- As2Ru2Sr (space group I4/mmm, No. 139), (100) slab, 6.2 Å film: GGA-PBE (remark: doubtful: it includes the strain energy of another functional's geometry) surface energy 1.40 J/m²
- ordered Mg0.375Zn0.5Cd0.125S (space group Pm, No. 6): HSE computed band gap 3.45 eV
- rutile chromium dioxide: DFT-LDA net magnetic moment 0.67 μB per atom [measured: saturation moment per atom = 0.677 μB (extrapolated to 0 K)]
- Nb3Ni8 (space group C2/m, No. 12): MACE-MPA-0 (machine-learned potential) formation energy -0.26 eV per atom
- CrNbC2 (space group R-3m), neutral O interstitial, 28-atom cell, from the pure elements: GGA-PBEsol (remark: doubtful: it includes the strain energy of another functional's geometry) formation energy 2.38 eV
- B20 CoGe (space group P213), Ru substituting for Co, 1 in 16: GGA-PBE (remark: doubtful) net spin moment of the cell 0.167 μB, largest spin moment on one atom 0.029 μB
- GeS2Sb2Te2 (space group R3m, No. 160), 2D sheet, 1 layer: rev-vdW-DF2 (remark: doubtful) electron affinity 3.99 eV
- yttrium niobate (space group P2/c, No. 13): GGA-PBEsol shortest distance between two atoms 1.859 Å
- hexagonal-diamond germanium (space group P63/mmc, No. 194), (11-20) slab, 4.0 Å film, hydrogen-capped: GGA-PBE (remark: doubtful: it includes the strain energy of another functional's geometry) surface energy relative to the bulk and H2 molecules 0.211 J/m²
- HfGeO4 (space group C2/c), neutral Ge vacancy, 24-atom cell, from the pure elements: GGA-PBEsol (remark: doubtful: it relaxed to a cell whose proportions differ from the given one's by over 8%) formation energy 11.29 eV
- Mo (space group Im-3m), Mn substituting for Mo, 1 in 32: LAK (remark: doubtful: the cells may be in different spin or electronic states, so their differences needn't come from the stated change) density of states within about 0.4 eV of the Fermi level 0.500 states/eV per atom, spin polarisation near the Fermi level 4.02 %, net spin moment of the cell 2.359 μB, largest spin moment on one atom 3.563 μB
- PtF4 (space group Fdd2): GGA-PBE formation energy -1.25 eV per atom [measured: formation enthalpy = -681.2 kJ/mol (at 298 K, by solution calorimetry)]
- alpha-germanium monosulfide (space group Pnma, No. 62), Sb replacing S, 1 in 16: optB88-vdW computed widest gap near the Fermi level 0.563 eV, computed gap between filled and empty levels 0.000 eV [measured: undoped GeS (orthorhombic, Pnma): band gap = 1.8 eV]
- Al2GaIn3N6 (space group Cm, No. 8): GGA-PBEsol volume 13.1 Å³ per atom
- monoclinic silver carbonate, (001) slab, 5.0 Å film: RPBE electron affinity 3.97 eV
- CdTe, (110) film, about 9 Å thick: GGA-PBE electron affinity 3.83 eV
- ordered GaP0.4As0.6 (space group Imm2, No. 44), (100) slab, 3.9 Å film: r²SCAN electron affinity 3.57 eV
- Ga6SSe3Te2, 2D sheet: SCAN (remark: doubtful) electron affinity 3.70 eV
- ZrSnSe4 (space group Imma): rSCAN density of states within about 0.4 eV of the Fermi level 0.190 states/eV per atom
- YScAlN3 (space group C2/c): revPBE (remark: doubtful: it includes the strain energy of another functional's geometry) energy of mixing from Sc2AlN3 and Y2AlN3 in the Immm structure 31.75 meV/atom
- Mo2Ti (space group Fmmm, No. 69): GGA-PBE volume 15.9 Å³ per atom
- CaCdGeP2 (space group P63mc, No. 186), (11-20) slab, 4.0 Å film: GGA-PBE ionization potential 4.37 eV
- low cristobalite (silica), (001) slab, 8.8 Å film: GGA-PBEsol ionization potential 8.12 eV [measured: SiO2 (amorphous): ionisation energy = 9.4 eV]
- zinc telluride (space group F-43m, No. 216), (110) slab, 4.3 Å film: GGA-PBEsol surface energy 0.28 J/m² [measured: surface energy = 0.56 J/m² ((110) face, fracture energy, fracture experiments)]